DFT results

TaNb4VN6 [P-6], +2% uniaxial strain along [1-100] / DFT-r2SCAN / cell volume per atom 11.2 Å³ per atom
Ag2O3 [Fdd2], -0.5% uniaxial strain along [001] / PET-MAD-S 1.6 (machine-learned potential) / cell volume per atom 12.4 Å³ per atom; vs lab value: unstrained Ag2O3 (Fdd2): volume 12.36 Å³/atom (diffraction)
bcc Fe [Im-3m] / DFT-PBE / cell volume per atom 11.4 Å³ per atom; vs lab value: volume 11.70 Å³/atom (8 K, diffraction)
cubic Na3SbSe4 [I-43m], +2.4% biaxial strain in the (001) plane / PBE+D3(BJ) / cell volume per atom 25.5 Å³ per atom; vs lab value: unstrained Na3SbSe4 (I-43m): volume 26.38 Å³/atom (diffraction)
NbW2Mo3 [C2/m], +1.6% biaxial strain in the (010) plane / PET-MAD-S 1.6 (machine-learned potential) / cell volume per atom 16.5 Å³ per atom
TaNbP2 [Imm2], +0.5% uniaxial strain along [100] / DFT-r2SCAN / cell volume per atom 15.9 Å³ per atom
Rb2Cs2PCl [R-3m] / DFT (LDA) / cell volume per atom 41.5 Å³ per atom
HfSn3S6Se2 [Cm] / MACE-MPA-0 (machine-learned potential) / cell volume per atom 25.0 Å³ per atom
GeSnO2 [P4mm] / rev-vdW-DF2 / cell volume per atom 16.0 Å³ per atom
Eu2ZnSe3 [I4/mmm] / SevenNet-0 (machine-learned potential) / cell volume per atom 26.3 Å³ per atom
AlBAs2 [P-6m2] / rVV10 / cell volume per atom 24.4 Å³ per atom
TiSn3S7Se [P3m1] / PBE+D3(BJ) / cell volume per atom 22.0 Å³ per atom